PBE predicts that TmTe₃ (space group Cmcm) (remark: 4f levels left out) has a calculated band gap of 0.00 eV.

PBE gives La₂Fe₁₃Si₄ (space group R3m) a formation energy of -0.25 eV per atom.

r2SCAN gives Ba₂BiF (space group P2₁/c) a magnetic moment of 0.00 μB per atom.

r2SCAN+rVV10 gives BiAs₃ (space group R3̄m) a magnetic moment of 0.00 μB per atom.

r2SCAN gives KUF₄ (space group Pnma) a calculated band gap of 1.30 eV.

r2SCAN+U predicts that LiMn(O₂)(PO₄) (space group P4₂/m) has a calculated least direct gap of 1.20 eV.

PBE predicts that MgZnGe (space group P4/nmm) has a density of 4.83 g/cm³, an energy above competing phases of 38 meV/atom, a cohesive energy of 2.21 eV/atom and a states at Fermi level of 0.28 per eV per atom.

evGW0 gives Cs₂PbHgF₆ (space group Fm3̄m) a calculated band gap of 4.40 eV.

PBEsol predicts that Sr₂CuF₆ (space group Cmce) has a formation energy of -3.14 eV per atom.

r2SCAN+rVV10 gives MoO₃ (space group P1) (without spin polarization) a volume of 13.7 Å³ per atom. Measurements on MoO3 (Pnma) find a volume of 12.68 Å³/atom (293 K, diffraction).

HSE06+D3 predicts that KY₂BiS₆ (space group Cm) has a formation energy of -1.52 eV per atom.

r2SCAN+rVV10 gives Rb₂NiP₂ (space group Cmcm) a formation energy of -0.31 eV per atom.